First-principles data

According to DFT-PBEsol, low-cristobalite aluminium phosphate has a volume of 15.2 Å³/atom. When AlPO4 (P3121) is measured, the volume is 12.86 Å³/atom (diffraction).
At the DFT-PBEsol level, a neutral Si-on-Mg antisite (Si_{Mg}) in orthorhombic magnesium silicon nitride (Pna2_1) (32-atom cell, from the pure elements) shows a ΔE_f of 4.11 eV.
At the DFT-r2SCAN level, a (10-10) slab of niccolite (nickel arsenide) (12.5 Å film) shows an electron work function of 5.04 eV.
At the optB88-vdW level, Pt2S2SeTe (Pm) (remark: doubtful: the k-mesh, or the interpolation on it, may be too coarse) shows a D(E) averaged from about 0.4 eV below to about 0.4 eV above E_F of 0.267 states/eV per atom.
According to DFT-PBEsol, a (11-20) slab of Cd2FN (R-3m) (5.2 Å film) has an average nearest-neighbor distance of 2.251 angstrom, a distance between the top and bottom atomic planes of the slab of 3.348 angstrom and a min. internuclear distance of 2.165 angstrom.
According to DFT (LDA), BaCaMoO8W (I-4) (remark: doubtful: it includes the strain energy of another functional's geometry) has an E_f of -2.90 eV/atom.
According to DFT-PBEsol, α-cristobalite GeO2 (P41212) has a volume of 14.9 Å³/atom. In experiments on GeO2 (P42/mnm), the volume is 9.23 Å³/atom (diffraction).
At the DFT-PBE level, EuOs4Sb12 (Im-3) (remark: doubtful) shows a D(E) averaged from about 0.4 eV below to about 0.4 eV above E_F of 0.567 states/eV per atom and a spin polarization around the Fermi energy of 26.93 %.
At the DFT-PBE level, Si substituting for As (site 2 of 2) in In2Al2As2SbP (Pm) (25% Si) shows a unit cell dimension a of 6.084 angstrom, a unit-cell edge length b of 4.201 angstrom, a length of lattice vector c of 8.470 angstrom, a doped-site bond distance d_avg, averaged over the 4 nearest neighbours of 2.563 angstrom and a change in average atomic volume of -0.452 %.
According to SevenNet-l3i5 (machine-learned potential), a neutral vacant In site (Va_{In}) in Ag3In (P-3m1) (36-atom cell, Ag-rich) has a ΔE_f of 0.22 eV.
According to DFT-PBE, Ge2N4Si (P2_1/m) has a calculated largest eigenvalue gap in the neighborhood of the Fermi level of 2.673 eV and a calculated ε(lowest unoccupied) − ε(highest occupied) of 2.673 eV.
According to MACE-MPA-0 (machine-learned potential), a (11-20) slab of CuTa (R-3m) (9.7 Å film) has a γ_surf of 1.83 J/m².
At the WC level, a (0 1 0) slab of MoTi (Cmmm) (6.9 Å film) (remark: doubtful: it includes the strain energy of another functional's geometry) shows a γ_surf of 2.41 J/m².
At the PET-OMat-S (machine-learned potential) level, Fe2Co6NiSi3 (P-3m1) shows a bulk modulus K of 203 GPa.
According to DFT-PBEsol, C2KLaO6 (Cm) has a bulk modulus K of 37 GPa.
At the MACE-MPA-0 (machine-learned potential) level, a Se substitutional on P (Se_{P}) in AsNbP (C2/m) (1 in 12) shows a ΔE_sub of 0.35 eV.
At the SevenNet-0 (machine-learned potential) level, CaF12Mg7O2 (Pm) shows a Hill shear modulus of 42.27 GPa, a Young's modulus (Voigt–Reuss–Hill average) of 107.7 GPa, a highest zone-center phonon frequency of the computed cell of 542.0 cm^-1, an E_mix (ref. Mg4OF6 and Ca4OF6, both P42/nmc) of 3.483 meV atom⁻¹, an isotropic Poisson ratio (VRH) of 0.275 and a polycrystalline P-wave velocity of 6.610 km/s.
According to SevenNet-l3i5 (machine-learned potential), a B substitutional on Sn (B_{Sn}) in GeMg2O6Sn (R3) (1 in 4) has a ΔE_sub of 1.73 eV.
According to DFT-PBE, a (1 1 0) slab of Al2CoRu (P4/mmm) (10.3 Å film) (remark: doubtful: it includes the strain energy of another functional's geometry) has a γ_surf of 2.17 J/m².
According to DFT-r2SCAN, a neutral vacant Ge site (Va_{Ge}) (next to 3 Ge and 1 Sn) in ordered Sn0.25Ge0.75 (P6_3mc) (32-atom cell) (remark: doubtful: the moment doesn't fit the electron count, so bands are partly filled on this k-mesh) has a net spin magnetisation per cell of 0.613 μB and a maximum local spin moment of 0.050 μB.
At the RPBE level, PdPtSi2 (Pm) shows a volume of 15.5 Å³/atom.
At the DFT-PBE level, MgO3Zn2 (Pmm2) shows a calculated largest eigenvalue gap in the neighborhood of the Fermi level of 1.372 eV and a calculated ε(lowest unoccupied) − ε(highest occupied) of 1.372 eV. As measured, MgO3Zn2 (alloy, P63mc) has a band gap of 3.99 eV (film, optical transmission).
According to DFT-PBEsol, a (0 0 1) slab of tetragonal scheelite BVO (I4_1/a) (8.7 Å film) has an average nearest-neighbor distance of 1.825 angstrom, a distance between the top and bottom atomic planes of the slab of 7.482 angstrom and a min. internuclear distance of 1.670 angstrom.
At the MACE-MPA-0 (machine-learned potential) level, AlCo8Nb2Ta (Cm) shows a transverse sound velocity v_t of the polycrystalline aggregate of 2.949 km/s and a θ_D from elastic constants of 425.4 K.